DFT results

Calculations on CsAg2In2As3 in P-4m2 with SevenNet-0 (machine-learned potential) yield a volume of 28.1 Å³/atom.

With HSE, we obtain for monoclinic PtS4Sn in P2/m (at the lattice parameters of TiPtS4) a calculated smallest direct gap of 2.350 eV.

With PBE0@PBE, we obtain for rhombohedral GeMgN2 in R-3m (at the lattice parameters of MgSnN2) a calculated band gap of 2.56 eV. In experiments on GeMgN2 (Pna21), the band gap is 4.28 eV (film, optical transmittance).

Calculations on Y2Sc3Al2InN8 in Pmm2 (+5.4% shear strain between [100] and [010]) with r²SCAN yield an electron effective mass of 0.35 m_e.

Calculations on hexagonal HgS2Zn in P63mc (uniaxial strain ∥ [11-20]: +2.4%, transverse dimensions constant) with r²SCAN yield a lowest optical phonon at the zone centre (negative if imaginary) of 24.36 cm⁻¹.

With rev-vdW-DF2, we obtain for trigonal C2GePb3 in P3m1 a formation energy of 1.18 eV/atom.

With GGA-PBE, we obtain for rhombohedral CHf4N4Zr in R3m a formation energy of -1.62 eV/atom.

With PBE+SOC, we obtain for a nanosheet of GeS (at the lattice parameters of GeSe) a calculated band gap of 1.72 eV.

Calculations on cubic CuGaNiPd in F-43m with revPBE yield a density of states within about 0.2 eV of the Fermi level of 0.543 states/eV per atom and a mean Fermi velocity of 5.525 10⁵ m/s.

With GGA-PBE, we obtain for In3GaAs2Sb2 in P-4m2 (remark: doubtful) an elastic constant C44 of 29.96 GPa, a Poisson's ratio (Hill average) of 0.296, a Vickers hardness (empirical estimate) of 3.135 GPa, a longitudinal speed of sound in a polycrystal of 3.667 km/s, a transverse speed of sound in a polycrystal of 1.973 km/s and an elastic Debye temperature of 207.8 K.

With PET-OMat-S (machine-learned potential), we obtain for monoclinic GeNi2Si in Pm a shear modulus (Hill average) of 53.79 GPa and a Young's modulus (Hill average) of 144.0 GPa.

With LAK, we obtain for TeZn a volume of 30.2 Å³/atom. In the lab, it shows a volume of 28.22 Å³/atom (diffraction).

Calculations on rhombohedral As2PbSn in R3m (at the lattice parameters of PbSnP2) with LDA yield a density of states within about 0.2 eV of the Fermi level of 0.194 states/eV per atom and a mean Fermi velocity of 3.579 10⁵ m/s.

Calculations on trigonal GeSi4Sn in P3m1 with revPBE (remark: doubtful: the gap is so narrow that the bands may be inverted) yield a hole mass (harmonic mean over directions) of 0.152 m_e.

With GGA-PBEsol, we obtain for tetragonal GaN3Sc2 in I4/mmm (at the lattice parameters of Sc2InN3) a shear modulus (Hill average) of 108.0 GPa, a Young's modulus (Hill average) of 256.8 GPa, an elastic constant C11 of 328.7 GPa, an elastic constant C12 of 3.21 GPa and an elastic constant C13 of 95.89 GPa.

With GGA-PBEsol, we obtain for Ge2ZrNbO6 in P4/mmm a density of 5.381 g/cm³, a mean distance to the nearest neighbour of 2.153 Å, a lattice constant a of 4.038 Å, a lattice constant c of 8.052 Å and a mean distance from the Nb site to its 6 nearest neighbours of 1.996 Å.

With PBE+D3(BJ), we obtain for orthorhombic Mg3O4Zn in Pmmm a calculated smallest direct gap of 3.309 eV.

With rVV10, we obtain for trigonal Ge2Te5Y2 in P-3m1 a volume of 32.2 Å³/atom.

With PET-OMAD-S (machine-learned potential), we obtain for Al5P2As2Sb in I-4m2 a bulk modulus of 70 GPa.

Calculations on rhombohedral CdInO4Sc in R3m (+0.8% equibiaxial strain in (0001)) with GGA-PBEsol yield a volume of 13.8 Å³/atom.

Calculations on CdI2-type I2Mg with r2SCAN+D3(BJ) yield a calculated band gap of 4.14 eV.

Calculations on hexagonal diamond Si in P63/mmc with revPBE yield a volume of 20.7 Å³/atom. In experiments on Si (Fd-3m), the volume is 20.02 Å³/atom (diffraction).

With PET-OMAD-S+D3(BJ) (machine-learned potential), we obtain for monoclinic Mo3S6Se2W in Cm (+4.5% equibiaxial strain in (100)) an energy relative to the unstrained cell of 55.54 meV/atom and a mean in-plane stress, positive in tension of 10.98 GPa.

With GGA-PBE, we obtain for monoclinic NbO14TaY6 in C2/m (-1.5% equibiaxial strain in (010)) a longest distance from Y to its first shell of neighbours of 2.648 Å and a strain normal to the (010) plane of 1.317 %.

Calculations on BaPbSn2O6 in P4/mmm with GGA-PBEsol yield a calculated smallest direct gap of 1.844 eV.

Calculations on rhombohedral Pb4SeTe3 in R3m with GGA-PBE yield a volume of 45.3 Å³/atom.

With GGA-PBEsol, we obtain for CsCl-type BrRb in Pm-3m a calculated smallest direct gap of 4.182 eV. Experiment gives BrRb (Fm-3m) an optical gap of 6.6 eV (lowest absorption peak).

Calculations on monoclinic O6V2Zn in C2/m with BLYP yield a formation energy of -2.36 eV/atom.

With LDA, we obtain for tetragonal CdO2Sn in P4mm (remark: doubtful: the cell is unstable against strain in DFT) an elastic constant C11 of 45.63 GPa, an elastic constant C12 of 80.31 GPa, an elastic constant C13 of 21.44 GPa, an elastic constant C33 of 29.13 GPa and an elastic constant C44 of -21.09 GPa.

With r²SCAN, we obtain for rhombohedral CSiTiV in R3m (at the lattice parameters of ZrVCSi) a density of states within about 0.2 eV of the Fermi level of 0.890 states/eV per atom and a mean Fermi velocity of 2.695 10⁵ m/s.

With optB88-vdW, we obtain for C15 TiCo2 in Fd-3m a density of states at the Fermi level of 1.433 states/eV per atom.

Calculations on tetragonal MoSe6W in P4mm with WC (remark: doubtful) yield a density of states within about 0.2 eV of the Fermi level of 0.365 states/eV per atom.